According to r2SCAN+U, ThMo2Tc3O14 (space group R-3m) has a net magnetic moment of 0.00 μB per atom. According to r2SCAN+U, CuCoO2 (space group I2_13) has a formation energy of -0.69 eV per atom. At the r2SCAN level, GdGaO2 (space group P2_1) shows a density of 7.07 g/cm³, an energy above competing phases of 65 meV/atom, a cohesive energy of 5.86 eV/atom and a states at Fermi level of 0.04 per eV per atom. According to r2SCAN, ReCoCu2AuGe (space group P31m) has a density of 12.87 g/cm³, an energy above competing phases of 88 meV/atom, a cohesive energy of 4.53 eV/atom and a states at Fermi level of 0.37 per eV per atom. At the HSE06 level, TlMg2OsO6 (space group R3) shows a volume of 11.3 Å³ per atom. At the r2SCAN level, Co3Ni4H3 (space group R-3m) shows a formation energy of 0.07 eV per atom. According to r2SCAN, Fe3GaGe2 (space group P6/mmm) has a formation energy of -0.08 eV per atom. According to r2SCAN+U, InAl2TiO6 (space group Pbcn) (remark: the magnetic order is undecided) has a largest atomic moment of 0.74 μB, a magnetisation of 0.11 T and a lead of parallel spins over the best other order of 0.0 meV per magnetic atom. According to PBEsol, ZrTa2N2 (space group R-3m) has a net magnetic moment of 0.00 μB per atom. At the r2SCAN level, HfTi2Fe2Rh3Sn3 (space group Imm2) shows a volume of 16.6 Å³ per atom. At the r2SCAN+rVV10 level, BeAl2Ge2As4 (space group C2) shows a density of 4.38 g/cm³, an energy above competing phases of 21 meV/atom and a cohesive energy of 3.88 eV/atom. According to r2SCAN, Fe2TiO5 (space group Cmcm) has a largest atomic moment of 3.77 μB, a magnetisation of 0.00 T and a lead of parallel spins over the best other order of -183 meV per magnetic atom. According to HSE06, HgW6O18 (space group Pmc2_1) has a volume of 14.5 Å³ per atom. According to r2SCAN, La3Au4 (space group R-3) has a shear modulus of 21 GPa and a Young's modulus of 57 GPa. At the r2SCAN+rVV10 level, ordered Mg0.5Hg0.5Se (space group Pmn2_1) shows a formation energy of -0.83 eV per atom. According to r2SCAN, cotunnite-type CaF2 has a theoretical least direct gap of 8.73 eV. Measurements on CaF2 (Fm-3m) find a smallest direct gap of 12.1 eV (far-UV reflectance). At the r2SCAN level, the (20-21) surface of 2H-Ge shows a surface energy of 1.03 J/m². Experimentally, Ge (Fd-3m) has a surface energy of 1.06 J/m² ({111} implied). At the r2SCAN level, YMnGe (space group P4/nmm) shows a volume of 20.0 Å³ per atom. In the lab, YMnGe (Pnma) shows a volume of 19.69 Å³/atom (diffraction). At the r2SCAN+U level, VO2 (space group I4_1/amd) shows a largest atomic moment of 0.88 μB, a magnetisation of 0.35 T and a lead of parallel spins over the best other order of 14 meV per magnetic atom. At the r2SCAN+rVV10 level, Al2TiS4 (space group P-4m2) shows a formation energy of -1.34 eV per atom. According to r2SCAN, NiPd11Tl4H3 (space group Pmmm) has a formation energy of -0.23 eV per atom. According to r2SCAN+rVV10, Ge3Sb4 (space group P2/m) (treated as non-magnetic) has a volume of 28.6 Å³ per atom. According to r2SCAN, the (210) surface of MgBeSi (space group F-43m) has a work function of 4.06 eV. According to r2SCAN+U, Ti7V17O56 (space group P-1) has a formation energy of -2.58 eV per atom.